Calculated properties

According to r²SCAN, β-quartz GeO2 has a volume of 16.3 Å³/atom. Experiment gives GeO2 (P42/mnm) a volume of 9.26 Å³/atom (diffraction).
At the PET-MAD-S 1.6+D3(BJ) (machine-learned potential) level, BaSnF4 (P4/nmm, tetragonal) shows a volume of 16.8 Å³/atom.
At the revTPSS level, ordered InP0.75As0.25 (Amm2, orthorhombic) shows a volume of 26.6 Å³/atom.
According to SevenNet-0 (machine-learned potential), Si3Ge3N8 (C2) has a volume of 10.6 Å³/atom.